First-principles data

- NaCuIn2Se4 (C2): SevenNet-0+D3(BJ) (machine-learned potential) mean atomic volume 27 Å^3/atom
- FeCoRuGe (R3m): PET-OMat-S (machine-learned potential) mean atomic volume 13 Å^3/atom
- CH7P7O4 (Pc), biaxial ε∥ = -1%, (100) plane: r2SCAN+D3(BJ) mean atomic volume 14 Å^3/atom
- BeMgHgSe3 (Cm): hybrid DFT (HSE06) mean atomic volume 24 Å^3/atom
- γ′-trinickel aluminide, biaxial ε∥ = +2%, (001) plane: DFT (r2SCAN) mean atomic volume 11 Å^3/atom
- SrMnTeO6 (P312): SCAN+rVV10 mean atomic volume 13 Å^3/atom
- ScMo5 (C2/m): hybrid DFT (HSE06) mean atomic volume 16 Å^3/atom
- IrS2 (P42/mnm): DFT (PBEsol) mean atomic volume 17 Å^3/atom; vs experimental value: IrS2 (Pnma): volume 16.54 Å³/atom (diffraction)
- ordered Zr0.6Hf0.4S1.4Se0.6 (P3m1): r2SCAN+D3(BJ) mean atomic volume 23 Å^3/atom
- CrCo3S4 (P-43m): DFT (r2SCAN) mean atomic volume 16 Å^3/atom
- carbon disulfide (CS2) (Cmce), at a pressure of 2 GPa: rVV10 mean atomic volume 21 Å^3/atom
- ordered Rb2Al2.5In0.5 (Imm2), biaxial ε∥ = -1%, (001) plane: DFT (r2SCAN) mean atomic volume 33 Å^3/atom
- K2Au (P6/mmm): rMS-RPBEl mean atomic volume 38 Å^3/atom
- Sr3Au2Zn2As4 (P-3m1): DFT (PBEsol) mean atomic volume 23 Å^3/atom
- Hf2RuPdP2 (P-4m2): DFT (PBEsol) mean atomic volume 17 Å^3/atom
- RaAg2SiS4 (I222): DFT (PBEsol) mean atomic volume 23 Å^3/atom
- Zr3AlN (Cmcm), under uniaxial strain of +1.5% in the [001] direction: hybrid DFT (HSE06) mean atomic volume 17 Å^3/atom
- Pt2Cu3Al5 (P4/mmm): MACE-MPA-0 (machine-learned potential) mean atomic volume 14 Å^3/atom
- Bi2SSe2 (C2/m): PET-MAD-S 1.6 (machine-learned potential) mean atomic volume 30 Å^3/atom
- Y2FeO4 (I4/mmm): MACE-MPA-0 (machine-learned potential) mean atomic volume 13 Å^3/atom
- Pb2FeNbO6 (Fm-3m), +0.8% uniaxial strain along [110]: hybrid DFT (HSE06) (remark: not the ground state) mean atomic volume 13 Å^3/atom
- Cd5ZnSSe5 (P3m1), biaxial ε∥ = -2%, (0001) plane: Stillinger-Weber (force field) mean atomic volume 25 Å^3/atom
- NaAgSe (Cmme): DFT (PBEsol) mean atomic volume 27 Å^3/atom
- BaTaP2 (R-3m): SCAN+rVV10 mean atomic volume 22 Å^3/atom
- Na8Mo2N4SO3 (P1): DFT (PBEsol) mean atomic volume 16 Å^3/atom
- ordered Mg0.5Cd0.5Sn2O3 (Pm): DFT (PBEsol) mean atomic volume 17 Å^3/atom
- Pt2NiAl3 (P-4m2), at a pressure of 4 GPa: DFT (PBEsol) mean atomic volume 16 Å^3/atom
- CaFeO2 (P4/mmm), at 4 GPa: DFT (r2SCAN) mean atomic volume 12 Å^3/atom; vs experimental value: CaFeO2 (P4/mmm) at ambient pressure: volume 12.69 Å³/atom (diffraction)
- ordered RhPdSb0.5As0.5 (P4mm), under uniaxial strain of -2% in the [110] direction: DFT (PBEsol) mean atomic volume 16 Å^3/atom
- cubic perovskite PTO: DFT (r2SCAN) mean atomic volume 12 Å^3/atom; vs experimental value: PbTiO3 (P4mm): volume 12.66 Å³/atom (90 K, diffraction)
- CH3F2NOS (P-1), at a pressure of 2 GPa: r2SCAN+D4 mean atomic volume 10 Å^3/atom
- CrRu3Al2 (Cmmm): SOGGA11 (remark: doubtful) mean atomic volume 13 Å^3/atom